Simulation summary

SevenNet-0 (machine-learned potential) run on Hf3ZrC2N2 in I4/mmm, -0.75% biaxial strain in the (001) plane finished: mean atomic volume = 12.1 Å^3/atom
DFT-LDA run on AuSbSe2 in P3m1 finished: mean atomic volume = 27.8 Å^3/atom
GFN1-xTB (tight binding) run on ordered Ge₀.₈₇₅Si₀.₁₂₅ in #38 finished: mean atomic volume = 24.0 Å^3/atom
r2SCAN+D3(BJ) run on ZrCl₄ in #13 finished: mean atomic volume = 27.3 Å^3/atom; vs lab value: volume 27.82 Å³/atom (diffraction)
DFT (PBEsol) run on SnSi₅C₂Ge₄ in #6, (001) biaxial strain, ε = -1.5% finished: mean atomic volume = 17.3 Å^3/atom
DFT-LDA run on CoNiGe₄ in #166, under uniaxial strain of -0.5% in the [0001] direction finished: mean atomic volume = 14.3 Å^3/atom
PET-OMat-S (machine-learned potential) run on MgNiS₂ in #227 finished: mean atomic volume = 15.9 Å^3/atom
DFT (PBEsol) run on ZnS in P3m1 finished: mean atomic volume = 19.2 Å^3/atom; vs lab value: ZnS (10-layer polytype, P63mc): volume 19.76 Å³/atom (diffraction)
PET-MAD-S 1.6 (machine-learned potential) run on ScVMo₂ in #10, (010) biaxial strain, ε = +3% finished: mean atomic volume = 16.6 Å^3/atom
PET-OMat-S (machine-learned potential) run on ordered Cd₀.₅Zn₀.₅S in #156, under uniaxial strain of -3.6% in the [0001] direction finished: mean atomic volume = 22.8 Å^3/atom
vdW-DF-C09 run on Zn5STe4 in I4/mmm (remark: doubtful: it relaxed to a cell whose proportions differ from the given one's by over 8%) finished: mean atomic volume = 22.2 Å^3/atom
r2SCAN meta-GGA run on tetragonal SrSnO3 in I4/mcm, at 2.5 GPa finished: mean atomic volume = 13.1 Å^3/atom; vs lab value: SrSnO3 (Pnma) at ambient pressure: volume 13.07 Å³/atom (diffraction)